Computed values

MgAu2O4 (C2221) by DFT (r2SCAN) -> bulk modulus B<sub>0</sub> 109 GPa
tetragonal Ba<sub>2</sub>TiNb<sub>4</sub>O<sub>9</sub> (#123) by DFT (r2SCAN) -> bulk modulus B<sub>0</sub> 195 GPa
spinel ZnFe<sub>2</sub>O<sub>4</sub> (#227) by r2SCAN+U -> bulk modulus B<sub>0</sub> 184 GPa [expt.: bulk modulus = 166 GPa (normal spinel, powder)]
Ca2IrNbO6 (P21/c) by DFT (r2SCAN) -> bulk modulus B<sub>0</sub> 191 GPa
monoclinic Ti<sub>3</sub>O<sub>5</sub> (#12) by DFT (r2SCAN) -> bulk modulus B<sub>0</sub> 190 GPa
orthorhombic CoGaAl<sub>2</sub> (#63) by DFT (r2SCAN) -> bulk modulus B<sub>0</sub> 121 GPa
hexagonal Tc<sub>2</sub>Ru<sub>3</sub>C (#187) by DFT (r2SCAN) -> bulk modulus B<sub>0</sub> 342 GPa
Sc3AlO6 (R-3) by DFT (r2SCAN) -> bulk modulus B<sub>0</sub> 194 GPa
Cs2LiCu5Se6 (P42/nnm) by DFT (PBEsol) -> bulk modulus B<sub>0</sub> 52 GPa
trigonal HgW<sub>2</sub>Se<sub>4</sub> (#164) by r2SCAN+rVV10 -> bulk modulus B<sub>0</sub> 47 GPa
Pt3Ga2 (R-3c) by DFT (PBEsol) -> bulk modulus B<sub>0</sub> 180 GPa
orthorhombic Mn<sub>4</sub>Al<sub>3</sub>As<sub>3</sub>TeSe<sub>3</sub> (#31) by r2SCAN+U -> bulk modulus B<sub>0</sub> 58 GPa
monoclinic Li<sub>2</sub>BaNb<sub>4</sub>O<sub>8</sub> (#11) by r2SCAN+rVV10 -> bulk modulus B<sub>0</sub> 163 GPa
GaPHI (P3m1) by r2SCAN+rVV10 -> bulk modulus B<sub>0</sub> 31 GPa
orthorhombic WReB<sub>4</sub> (#59) by DFT (r2SCAN) -> bulk modulus B<sub>0</sub> 337 GPa
tetragonal Zn<sub>2</sub>SnSi<sub>2</sub>As<sub>2</sub>Se (#115) by DFT (r2SCAN) -> bulk modulus B<sub>0</sub> 68 GPa
tetragonal Ti<sub>4</sub>VC<sub>4</sub>N (#87) by DFT (r2SCAN) -> bulk modulus B<sub>0</sub> 269 GPa
Cu20Ge3Si3 (R3m) by DFT (r2SCAN) -> bulk modulus B<sub>0</sub> 147 GPa
Cs2CdSnSe4 (C2/c) by r2SCAN+rVV10 -> bulk modulus B<sub>0</sub> 23 GPa